First-principles data

linear response in r2SCAN predicts that ZnTi6N4 in Cmcm has a λ_e-ph of 0.40.

r2SCANh predicts that HfWO5 in P-1 has a calculated smallest direct band-gap energy E_g,dir of 4.36 eV, a calculated E_g (with SOC) of 4.15 eV, a calculated density of 8.68 g/cm³ and a decomposition energy ΔE_d (compound minus competing phases) of 34 meV atom⁻¹.

r2SCAN meta-GGA predicts that YAg3OIBr3 in P4/nmm has a calculated band gap of 0.90 eV.

r2SCAN meta-GGA predicts that MgTa2Se4 in Pnnm (temperature: 300) has a max. principal κ_L (300 K, BTE, r2SCAN) of 11.96 W m-1 K-1, a directionally averaged lattice thermal conductivity κ_l at 300 K for a monoisotopic composition (Peierls–Boltzmann equation, r2SCAN) of 8.71 W m-1 K-1, a proportion of heat-carrying phonon scattering due to four-phonon interactions in an r2SCAN BTE calculation at 300 K of 3.1 %, a phonon mean free path at which the normalized cumulative κ_L reaches 0.5 (BTE with r2SCAN, T = 300 K) of 45.7 nm, a r2SCAN phonon thermal conductivity in the a direction at 300 K from Boltzmann transport theory of 3.09 W m-1 K-1 and a r2SCAN lattice thermal conductivity κ_L in the b direction at 300 K from the phonon Boltzmann equation of 10.44 W m-1 K-1.

r2SCAN+U gives FePdO2 in R-3m a total magnetic moment per atom of 0.00 μB per atom.

HSE06 hybrid DFT predicts that Ti₂SiO₅ in I4₁/amd, No. 141 has a calculated band gap of 2.37 eV.

DD-RSH-CAM with spin-orbit coupling predicts that the indium gallium aluminum antimonide InGa₂Al₂Sb₅ in C2, No. 5 has an offset of the lowest direct gap above the band gap calculated with DD-RSH-CAM of 0.03 eV.

r2SCAN+rVV10 predicts that a (021) slab of tungsten telluride WTe₅ in Cmcm, No. 63 (remark: perhaps lowered by a distortion) has an E_surf of 0.15 J/m².

r2SCAN meta-GGA predicts that intermetallic Zr₄Mo in I4/m, No. 87 has an enthalpy of formation of 0.00 eV/atom.

r2SCAN meta-GGA gives the (105) surface of Hf3TiO8 in I-42m an E_surf of 1.50 J/m².

DFT (PBEsol) predicts that intermetallic PdBi₂ in Fm3̄m, No. 225 has a total magnetic moment per atom of 0.00 μB per atom.

r2SCAN+rVV10 predicts that ZnIn4ON4 in R3m has a bulk modulus B of 141 GPa.

Boltzmann equation in the hybrid HSE06 predicts that PbMg₄GeV₂O₁₂ in I2₁2₁2₁, No. 24 (temperature: 300) has a mean phonon thermal conductivity at 300 K from Boltzmann transport with the HSE06 hybrid functional of 2.05 W m-1 K-1, a LTC in the most thermally resistive direction at 300 K from the phonon Boltzmann equation at the HSE06 level of 1.65 W m-1 K-1, a κ_L,max/κ_L,min at 300 K (HSE06, BTE) of 1.44, a mode-averaged phonon linewidth normalized by frequency at 300 K with the HSE06 hybrid functional of 3.7 % and a wave-like tunneling fraction of κ_L at 300 K from the Boltzmann transport equation with HSE06 of 36.73 %.

r2SCAN meta-GGA gives the manganese aluminum germanide Mn₂Al₃Ge in P2₁, No. 4 a mean atomic volume of 14.2 Å³/atom.

r2SCAN, harmonic gives the hafnium tin oxide HfSnO₄ in Cmmm, No. 65 a min ω_opt(Γ) (r2SCAN, < 0 if imaginary) of 121 cm⁻¹, a largest vibrational wavenumber at the Brillouin-zone centre (r2SCAN, LO shift omitted) of 778 cm⁻¹, a DFT (r2SCAN) frequency of the lowest-lying period-doubling lattice mode (imaginary taken as negative) of 65 cm⁻¹, a frequency of the most unstable phonon mode from r2SCAN (negative, or 0 if all modes are stable) of 0 cm⁻¹, a highest r2SCAN phonon frequency of 779 cm⁻¹ and a first moment of the normalized r2SCAN phonon density of states of 366 cm⁻¹.

r2SCAN+U predicts that the aluminum vanadium oxide Al₂VO₅ in Cmcm, No. 63 (remark: the magnetic order is undecided) has a total magnetic moment per atom of 0.12 μB per atom.

r2SCAN meta-GGA predicts that intermetallic Sc₂TcBe in Fm3̄m, No. 225 has a total magnetic moment per atom of 0.00 μB per atom.

HSE06 hybrid DFT predicts that Cd2Te3O8 in P1 has a calculated band gap of 4.59 eV.

r2SCAN meta-GGA predicts that intermetallic Au₄Cd₃Zn in Cmmm, No. 65 has a bulk modulus B of 111 GPa.

r2SCAN meta-GGA predicts that a (0001) slab of tungsten iridium nitride W₂IrN in P6̄m2, No. 187 has an E_surf of 2.33 J/m².

DFT (PBEsol) predicts that HfNbN in P4/mmm has a total magnetic moment per atom of 0.00 μB per atom.

r2SCAN+rVV10 predicts that Y3As2Se in Immm has a mean atomic volume of 24.2 Å³/atom.

r2SCAN meta-GGA predicts that BaLaThAu₃Bi₄ in Cc, No. 9 has a total magnetic moment per atom of 0.00 μB per atom.

r2SCAN meta-GGA predicts that the manganese platinum arsenide MnPtAs in F4̄3m, No. 216 has a G of 21 GPa and an elastic modulus of 60 GPa.

HSE06 hybrid DFT gives GeSiO₄ in Cmmm, No. 65 (temperature: 300) a largest eigenvalue of the κ_l tensor at 300 K (HSE06 + BTE) of 70.44 W m-1 K-1, a HSE06-BTE average κ_lat at 300 K with no isotope scattering of 57.03 W m-1 K-1, a 4ph share of the total scattering rate of heat-carrying phonons at 300 K (HSE06 phonon BTE) of 2.4 %, a phonon mean free path at which the normalized cumulative κ_L reaches 0.5 (BTE with HSE06, T = 300 K) of 67.8 nm, an a-axis lattice thermal conductivity at 300 K (BTE, HSE06) of 42.84 W m-1 K-1 and a HSE06-BTE κ_l ∥ b at 300 K of 50.39 W m-1 K-1.

r2SCAN+U, with HSE06's ε∞ gives the chromium molybdenum oxide Cr₂MoO₆ in P4₂/mnm, No. 136 a highest zone-centre vibrational frequency including the LO shift of 811 cm⁻¹.

r2SCAN+rVV10 predicts that a (011̄3) slab of bismuth indium telluride BiIn₃Te₂ in P3̄m1, No. 164 has an E_surf of 0.48 J/m².

HSE06 hybrid DFT predicts that the calcium carbide CaC₂ in Pa3̄, No. 205 has a mean atomic volume of 16.6 Å³/atom. In the lab, CaC2 (P-1) shows a volume of 16.32 Å³/atom (diffraction).

r2SCAN meta-GGA predicts that a (100) slab of intermetallic HoPdGa in Pnma, No. 62 has an E_surf of 1.41 J/m².

r2SCAN meta-GGA predicts that the vanadium tungsten nitride V₃WN₄ in P6̄m2, No. 187 has a minimum over directions of the r2SCAN phonon-limited resistivity ρ at 300 K of 9.24 uOhm cm, a ρ_max/ρ_min over crystal directions in r2SCAN of 1.32, a resistivity due to phonon scattering at 77 K, calculated with Ziman's formula of 0.39 uOhm cm, a temperature coefficient of the phonon-limited resistivity at 300 K in r2SCAN of 0.509 % per K, a Drude relaxation time at 300 K (r2SCAN) of 36.0 fs and a ħω_p (r²SCAN) of 3.51 eV.

DD-RSH-CAM gives SiC in P4₂/mnm, No. 136 an offset of the lowest direct gap above the band gap calculated with DD-RSH-CAM of 0.82 eV.

r2SCAN meta-GGA gives Re3Al2B in P4132 an enthalpy of formation of -0.08 eV/atom.